Calculated properties

BaMg2AgGa (I4mm), on the lattice of BaMg2InGa by DFT-PBEsol -> density of states within about 0.2 eV of the Fermi energy 0.890 states/eV per atom, unscreened plasma energy averaged over polarisation directions 4.021 eV, free-carrier plasma energy in the ab plane 3.876 eV, ħω_p,c 4.297 eV, directionally averaged resistivity–mean free path product 13.85 10⁻¹⁶ Ω m², in-plane ρ_0 × λ (⊥ c) 12.66 10⁻¹⁶ Ω m²
hexagonal SrZn5 (P6/mmm, No. 191), lattice parameters set to SrPt5 values by r2SCAN-L -> density of states within about 0.2 eV of the Fermi energy 0.382 states/eV per atom
B20 PdAl by DFT-PBEsol (remark: doubtful) -> density of states within about 0.2 eV of the Fermi energy 0.248 states/eV per atom
BaSrCaFeO5 (Imm2), at 2 GPa by DFT-HSE06 -> density of states within about 0.2 eV of the Fermi energy 0.098 states/eV per atom, spin polarization near the Fermi level -47.66 %, max. atomic spin moment m_s 3.048 μ_B
PdNiO2 (R-3m), -1% biaxial strain in the (0001) plane by DFT-PBEsol -> density of states within about 0.2 eV of the Fermi energy 0.598 states/eV per atom, average electron speed at the Fermi level 3.154 10⁵ m/s, E_strain 2.052 meV per atom, mean biaxial stress (tension positive) -3.280 GPa
orthorhombic Mn2OsSi (Pmmm, No. 47), lattice parameters set to Mn2FeSi values by DFT-PBEsol -> density of states within about 0.2 eV of the Fermi energy 0.792 states/eV per atom, average electron speed at the Fermi level 2.301 10⁵ m/s, spin polarization near the Fermi level 55.91 %, max. atomic spin moment m_s 2.213 μ_B
cubic HfPdAgAl (F-43m, No. 216) by DFT-HSE06 -> density of states within about 0.2 eV of the Fermi energy 0.290 states/eV per atom, average electron speed at the Fermi level 6.512 10⁵ m/s, Hill shear modulus 30.68 GPa, Young's modulus (Voigt–Reuss–Hill average) 85.99 GPa, elastic tensor component C11 161.4 GPa, elastic tensor component C12 137.6 GPa
orthorhombic NbZrTa2Si2 (Fmm2, No. 42), lattice parameters set to HfZrTa2Si2 values by DFT-PBEsol -> density of states within about 0.2 eV of the Fermi energy 0.643 states/eV per atom, unscreened plasma energy averaged over polarisation directions 3.865 eV, directionally averaged resistivity–mean free path product 13.36 10⁻¹⁶ Ω m²
W2MoC3 (Cm) by DFT-PBEsol -> density of states within about 0.2 eV of the Fermi energy 0.174 states/eV per atom, Hill shear modulus 283.0 GPa, Young's modulus (Voigt–Reuss–Hill average) 686.1 GPa, unscreened plasma energy averaged over polarisation directions 3.649 eV, directionally averaged resistivity–mean free path product 21.00 10⁻¹⁶ Ω m², Poisson's ratio ν_H in the Hill approximation 0.212
monoclinic TaNbSi4 (Cm, No. 8) by DFT-HSE06 -> density of states within about 0.2 eV of the Fermi energy 0.483 states/eV per atom
tetragonal TiHfZr2 (P4/mmm, No. 123) by DFT-PBEsol -> density of states within about 0.2 eV of the Fermi energy 1.571 states/eV per atom, average electron speed at the Fermi level 3.775 10⁵ m/s, unscreened plasma energy averaged over polarisation directions 6.103 eV, free-carrier plasma energy in the ab plane 6.141 eV, ħω_p,c 6.026 eV, directionally averaged resistivity–mean free path product 5.949 10⁻¹⁶ Ω m²
rhombohedral WRu3Si4 (R3, No. 146), shear strain of +0.75% between the [11-20] and [1-100] directions by DFT-r2SCAN -> density of states within about 0.2 eV of the Fermi energy 0.533 states/eV per atom, E_strain 0.292 meV per atom, shearing stress (τ) 0.925 GPa
RhPdZnAl (P4mm) by rVV10 -> density of states within about 0.2 eV of the Fermi energy 0.352 states/eV per atom, average electron speed at the Fermi level 5.453 10⁵ m/s
cubic GdB6 (Pm-3m, No. 221) by DFT-PBEsol -> density of states within about 0.2 eV of the Fermi energy 0.322 states/eV per atom, spin polarization near the Fermi level -71.38 %, max. atomic spin moment m_s 6.779 μ_B; vs observed: ordered moment 6.9 μB (for Gd, by neutron diffraction)
SrCuSn3 (I4mm) by OFR2 -> density of states within about 0.2 eV of the Fermi energy 0.277 states/eV per atom
hexagonal LaRu3B2 (P6/mmm, No. 191) by GAM -> density of states within about 0.2 eV of the Fermi energy 0.711 states/eV per atom
orthorhombic Zr3Sb (Pmmn, No. 59) by r2SCAN+D3(BJ) -> density of states within about 0.2 eV of the Fermi energy 0.894 states/eV per atom
Sc2NiAs (Amm2) by r2SCAN-L -> density of states within about 0.2 eV of the Fermi energy 0.582 states/eV per atom, average electron speed at the Fermi level 2.796 10⁵ m/s
trigonal ZrNiZnAl (P-3m1, No. 164), lattice parameters set to ZrNiAuAl values by DFT-HSE06 -> density of states within about 0.2 eV of the Fermi energy 0.401 states/eV per atom
cubic Pt2Al (Fm-3m, No. 225), lattice parameters set to Au2Al values by DFT (LDA) -> density of states within about 0.2 eV of the Fermi energy 0.334 states/eV per atom, average electron speed at the Fermi level 9.236 10⁵ m/s
ZrAgAl2 (P4/mmm), on the lattice of ZrCuAl2 by SCAN -> density of states within about 0.2 eV of the Fermi energy 0.379 states/eV per atom, average electron speed at the Fermi level 6.068 10⁵ m/s
hexagonal Nb4InAlC2 (P-6m2, No. 187) by DFT-HSE06 -> density of states within about 0.2 eV of the Fermi energy 0.355 states/eV per atom
ScPdAg (Cmcm), +3% shear strain between [010] and [100] by DFT-PBEsol -> density of states within about 0.2 eV of the Fermi energy 0.482 states/eV per atom, E_strain 3.019 meV per atom, shearing stress (τ) 1.912 GPa
monoclinic NiAg3In2 (P2/m, No. 10) by DFT-PBEsol -> density of states within about 0.2 eV of the Fermi energy 0.357 states/eV per atom, unscreened plasma energy averaged over polarisation directions 6.576 eV, directionally averaged resistivity–mean free path product 10.54 10⁻¹⁶ Ω m²
TiPtSi (P63mc) by TPSS -> density of states within about 0.2 eV of the Fermi energy 0.363 states/eV per atom, relative energy E_rel (reference: F-43m structure) -51.13 meV per atom
ZrNiCuSi2 (I-4m2), +2.4% uniaxial strain along [100], other dimensions held by DFT-HSE06 -> density of states within about 0.2 eV of the Fermi energy 0.200 states/eV per atom, E_strain 6.377 meV per atom, longitudinal stress in uniaxial tension (+) or compression (−) 6.148 GPa
AgGa (P-6m2) by DFT-PBEsol -> density of states within about 0.2 eV of the Fermi energy 0.266 states/eV per atom, average electron speed at the Fermi level 10.98 10⁵ m/s, Hill shear modulus 25.18 GPa, Young's modulus (Voigt–Reuss–Hill average) 69.42 GPa, elastic tensor component C11 124.7 GPa, elastic tensor component C12 80.41 GPa
Ta5Cr (C2/m) by DFT-HSE06 -> density of states within about 0.2 eV of the Fermi energy 0.844 states/eV per atom, Hill shear modulus 47.17 GPa, Young's modulus (Voigt–Reuss–Hill average) 131.4 GPa, Poisson's ratio ν_H in the Hill approximation 0.393, longitudinal wave velocity of the polycrystalline aggregate 4.159 km s⁻¹, v_t (polycrystal) 1.744 km s⁻¹
NbIr7 (Fm-3m) by DFT-r2SCAN -> density of states within about 0.2 eV of the Fermi energy 0.765 states/eV per atom
cubic W3Ru (Fm-3m, No. 225) by DFT (LDA) -> density of states within about 0.2 eV of the Fermi energy 1.030 states/eV per atom, average electron speed at the Fermi level 4.204 10⁵ m/s
cubic NbRu2In (Fm-3m, No. 225) by TM -> density of states within about 0.2 eV of the Fermi energy 0.081 states/eV per atom
orthorhombic Ti2CN (Pnnm, No. 58) by HSEsol -> density of states within about 0.2 eV of the Fermi energy 0.250 states/eV per atom